DFT results

Experimentally, AgGaTe2 (I-42d) has an electronic permittivity of 11 (along c, 300 K). Within r2SCAN, AgGaTe2 (I-42d) is found to have an electronic permittivity by r2SCAN of 9.98. Within LDA, intermetallic PaPt2Sn (P63/mmc, No. 194) is found to have a shear modulus of 36 GPa and a Young's modulus of 102 GPa. Within r2SCAN+U, La2CuMnO5 (P-6m2) is found to have a formation energy of -2.76 eV/atom. Within r2SCAN, the (211) face of GeNb4Te8 (Imm2, No. 44) is found to have a surface energy of 0.39 J/m2. Within r2SCAN, tungsten iridium silicide (WIr3Si4) (P21/m, No. 11) is found to have a formation energy of -0.59 eV/atom. Within r2SCAN+rVV10, HgB3H2 (Fmmm, No. 69) is found to have a volume of 13.1 Å³/atom. copper ruthenium oxide (Cu3RuO5) (P2/m, No. 10) was studied in r2SCAN, where its magnetic moment equals 0.00 μB/atom. Experiment gives CdTe0.2Se0.8 (alloy, P63mc) a band gap of 1.56 eV (film, optical absorption) and a band gap of 1.56 eV (film, optical absorption). Within HSE06, ordered CdTe0.2Se0.8 (Imm2, No. 44) is found to have a theoretical least direct gap of 1.25 eV and a theoretical band gap with spin-orbit coupling of 1.13 eV. PrMn2GeSi (I4mm) (double counting: fixed, kelvin: 600) was studied in r2SCAN+DMFT at 600 K with a fixed double counting (remark: 4f levels left out), where its magnetic ions' share of the states at the poorer edge of the gap by DMFT, taken as 0 if there is no gap or a wide band sets it equals 0.00 %. Within r2SCAN, Fe2GeO5 (C2/c, No. 15) is found to have a theoretical band gap of 1.69 eV. Within r2SCAN+U, magnesium manganese molybdenum oxide (MgMn2MoO6) (Ibca, No. 73) is found to have a density of 4.86 g/cm³ and an energy above competing phases of 32 meV/atom. cesium bismuth oxide (CsBiO) (P-3m1, No. 164) was studied in HSE06 with spin-orbit coupling, where its theoretical band gap equals 0.43 eV.